DFT results

DFT (r2SCAN) predicts that a vanadium-for-Ti substitution in HfTiC (Cmmm) (1 in 8) has a lattice parameter a of 7.016 Å, a b-axis length of 7.671 Å, a lattice parameter c of 3.238 Å, an average bond length at the dopant site (3 nearest neighbors) of 2.069 Å and a relative variation of the volume per atom of -1.072 %.
DFT (PBE) gives a Ga-for-Si substitution (site 3 of 5) in Si$_5$C$_2$Ge$_3$ (Cm) (1 in 15) a lattice parameter a of 6.216 Å, a b-axis length of 3.589 Å, a lattice parameter c of 15.31 Å, an average bond length at the dopant site (4 nearest neighbors) of 2.362 Å and a relative variation of the volume per atom of 0.263 %.
DFT (PBEsol) gives cuprite Cu$_2$O a lattice parameter a of 4.223 Å. Experiment gives it a = 4.27 Å.
DFT (PBE) gives Sn$_2$SiGeO$_8$ (Immm) a lattice parameter a of 6.054 Å, a b-axis length of 6.436 Å, a lattice parameter c of 6.562 Å, a theoretical density of 6.054 g/cm3, an average nearest-neighbour interatomic distance of 1.885 Å and an avg. distance from Sn to its 6 NNs of 2.059 Å.
DFT (PBEsol) gives Sn$_2$PbSeTe$_2$ (P3m1) a lattice parameter a of 4.389 Å and a lattice parameter c of 10.80 Å.
PBE+D3(BJ) gives I substituting for Se (site 1 of 3) in Hf2TiS3Se3 (P3m1) (1 in 12) a lattice parameter a of 3.610 Å, a lattice parameter c of 17.70 Å, an average bond length at the dopant site (3 nearest neighbors) of 2.842 Å and a relative variation of the volume per atom of 1.805 %.
DFT (LDA) gives In substituting for Sn in Pb2SnSe3 (P-1) (1 in 4) a lattice parameter a of 4.222 Å, a b-axis length of 7.288 Å, a lattice parameter c of 11.21 Å, an average bond length at the dopant site (6 nearest neighbors) of 2.946 Å and a relative variation of the volume per atom of -0.400 %.
DFT (r2SCAN) gives a Ta-for-vanadium substitution in ZrVC$_2$ (R-3m) (1 in 7) a lattice parameter a of 3.156 Å, a lattice parameter c of 15.44 Å, an average bond length at the dopant site (6 nearest neighbors) of 2.197 Å and a relative variation of the volume per atom of 1.723 %.
DFT (PBEsol) gives Sc2ZrAs2Se2 (Pmmm) (under +4.5% of biaxial strain in the (010) plane ({001} on the underlying tetragonal axes)) a lattice parameter a of 5.285 Å, a b-axis length of 5.576 Å and a lattice parameter c of 5.607 Å.
DFT (PBEsol) gives substitutional P in Si (6.25% P) a lattice parameter a of 5.415 Å, an average bond length at the dopant site (4 nearest neighbors) of 2.359 Å and a relative variation of the volume per atom of -1.407 %.
DFT (PBEsol) gives InGaAsSb (Pmm2) (under -2.4% of biaxial strain in the (100) plane ({100} on the underlying tetragonal axes)) a lattice parameter a of 4.223 Å, a b-axis length of 4.367 Å and a lattice parameter c of 5.977 Å.
DFT (PBE) predicts that CoNi$_4$Si$_{10}$ (I4/mmm) has a lattice parameter a of 3.835 Å and a lattice parameter c of 27.04 Å.
DFT (PBEsol) gives In$_2$GaP$_2$As (I-4m2) a lattice parameter a of 4.090 Å, a lattice parameter c of 17.50 Å, a theoretical density of 4.949 g/cm3, an average nearest-neighbour interatomic distance of 2.483 Å and an avg. distance from Ga to its 4 NNs of 2.408 Å.
DFT (r2SCAN) gives InGa$_3$N$_4$ (P6$_3$mc) a lattice parameter a of 6.547 Å and a lattice parameter c of 5.314 Å.
DFT (PBEsol) predicts that In$_2$Al$_5$As$_7$ (I-4m2) has a lattice parameter a of 4.099 Å and a lattice parameter c of 40.52 Å.
DFT (PBEsol) gives wurtzite AlP a lattice parameter a of 3.868 Å and a lattice parameter c of 6.341 Å.
DFT (r2SCAN) gives Cl substituting for N in WMoN2 (P63/mmc) (1 in 16) a lattice parameter a of 2.865 Å, a lattice parameter c of 11.65 Å, an average bond length at the dopant site (6 nearest neighbors) of 2.360 Å and a relative variation of the volume per atom of 3.183 %.
DFT (r2SCAN) gives Pb2SSe (P4/mmm) a lattice parameter a of 4.301 Å, a lattice parameter c of 6.082 Å, a theoretical density of 7.757 g/cm3, an average nearest-neighbour interatomic distance of 3.041 Å and an avg. distance from Pb to its 6 NNs of 3.041 Å.
DFT (r2SCAN) predicts that a P-for-Si substitution (site 6 of 8) in SnSi$_2$ (Cm) (12.5% P) has a lattice parameter a of 13.45 Å, a b-axis length of 4.238 Å, a lattice parameter c of 11.26 Å, an average bond length at the dopant site (4 nearest neighbors) of 2.406 Å and a relative variation of the volume per atom of -0.847 %.
DFT (r2SCAN) gives Ge$_2$SiN$_4$ (P2$_1$/m) a lattice parameter a of 7.877 Å, a b-axis length of 3.020 Å, a lattice parameter c of 7.901 Å and an interaxial angle β in the conventional cell of 119.6 degrees.
DFT (r2SCAN) gives RuB2 (Pmmn) a lattice parameter a of 2.870 Å, a b-axis length of 4.646 Å, a lattice parameter c of 4.040 Å, a theoretical density of 7.563 g/cm3, an average nearest-neighbour interatomic distance of 1.932 Å and a closest atom–atom distance of 1.820 Å. As measured, RuB2 (Pmmn) has a = 4.645, b = 2.865, c = 4.046 Å (orthorhombic layered, puckered boron honeycomb, powder x-ray diffraction, on the paper's own axes) and a density of 7.567 g/cm³ (X-ray).
DFT (PBEsol) predicts that rock-salt AlAs has a lattice parameter a of 5.248 Å, a theoretical density of 4.683 g/cm3, an average nearest-neighbour interatomic distance of 2.624 Å and an avg. distance from Al to its 6 NNs of 2.624 Å. When AlAs (F-43m) is measured, the density is 3.729 g/cm³ (300 K).
DFT (PBEsol) gives rutile GeO$_2$ (under -1.6% of biaxial strain in the (001) plane) a lattice parameter a of 4.359 Å and a lattice parameter c of 2.915 Å. Experimentally, unstrained GeO2 (argutite (tetragonal), P42/mnm) has a = 4.395, c = 2.852 Å.
DFT (PBEsol) gives ScHf$_5$ (P-62m) a lattice parameter a of 5.490 Å and a lattice parameter c of 4.975 Å.